Crystal & Space group & Functional & Bulk modulus B$_{0}$ [GPa] & expt. \\
\hline
orthorhombic Nd$_{2}$Mg & #63 & r²SCAN & 37 & - \\
orthorhombic Th$_{5}$As$_{4}$Se & #71 & r²SCAN & 105 & - \\
ScAu & Pm-3m & r²SCAN & 117 & - \\
orthorhombic AgHg$_{2}$GaS$_{4}$ & #31 & r²SCAN+rVV10 & 64 & - \\
tetragonal ordered BeGe$_{0.5}$Si$_{0.5}$N$_{2}$ & #82 & r²SCAN+rVV10 & 226 & - \\
MgAs2 & I4122 & r²SCAN & 43 & - \\
hexagonal ErRhIn & #189 & r²SCAN & 111 & - \\
tetragonal NdFe₂Ge₂ & I4/mmm & r²SCAN & 107 & - \\
rocksalt GeTe & - & r²SCAN & 52 & GeTe (R3m): bulk modulus 49.9 GPa \\
monoclinic Ti$_{5}$NbC$_{5}$ & #12 & r²SCAN+rVV10 & 239 & - \\
orthorhombic LaTb$_{2}$Se$_{4}$ & #63 & r²SCAN+rVV10 & 69 & - \\
hexagonal WB$_{4}$ & #194 & r²SCAN & 305 & WB4 (hexagonal hP10, P63/mmc): bulk modulus 262.5 GPa (single crystal, 295 K, single-crystal X-ray diffraction under pressure to 54 GPa) \\
orthorhombic Zn$_{2}$GeO$_{4}$ & #74 & r²SCAN+U & 181 & Zn2GeO4 (R-3): bulk modulus 117.8 GPa (powder, 295 K, synchrotron X-ray diffraction in a diamond anvil cell) \\
orthorhombic Hf$_{2}$N$_{2}$S & #71 & r²SCAN & 144 & - \\
trigonal Sb$_{4}$SiTe$_{7}$ & #164 & r²SCAN+D4 & 30 & - \\
rhombohedral CdInPS & #160 & r²SCAN & 64 & - \\
Sc2TiO5 & Cmcm & r²SCAN+U+rVV10 & 180 & - \\
monoclinic RbAlP & #12 & r²SCAN & 32 & - \\
tetragonal ZnZr$_{8}$N$_{4}$ & #87 & r²SCAN & 145 & - \\
cubic Sc$_{3}$ZnN & #221 & r²SCAN & 114 & - \\
C15 GdRh$_{2}$ & - & r²SCAN & 163 & - \\
defect chalcopyrite ZnIn$_{2}$Se$_{4}$ & - & r²SCAN+rVV10 & 38 & - \\
monoclinic ordered Ba$_{0.25}$Sr$_{0.75}$ZrSe$_{3}$ & #6 & r²SCAN & 49 & - \\
tetragonal Rh$_{2}$Zn$_{3}$ & #139 & r²SCAN & 168 & - \\
NaCl-type PrN & - & r²SCAN & 142 & - \\
orthorhombic Sc$_{3}$GeS$_{2}$ & #71 & PBEsol & 97 & - \\
monoclinic Ga$_{5}$As$_{3}$S$_{3}$ & #8 & r²SCAN+rVV10 & 55 & - \\
SrHf4N6 & Cmcm & r²SCAN+rVV10 & 200 & - \\
Ag3Al & P63/mmc & r²SCAN & 109 & - \\
tetragonal LiYPdGe$_{2}$ & #119 & r²SCAN & 95 & - \\
orthorhombic CsCuO & #63 & r²SCAN+U & 23 & - \\
6H-perovskite Ba$_{3}$NiIr$_{2}$O$_{9}$ & - & r²SCAN & 114 & - \\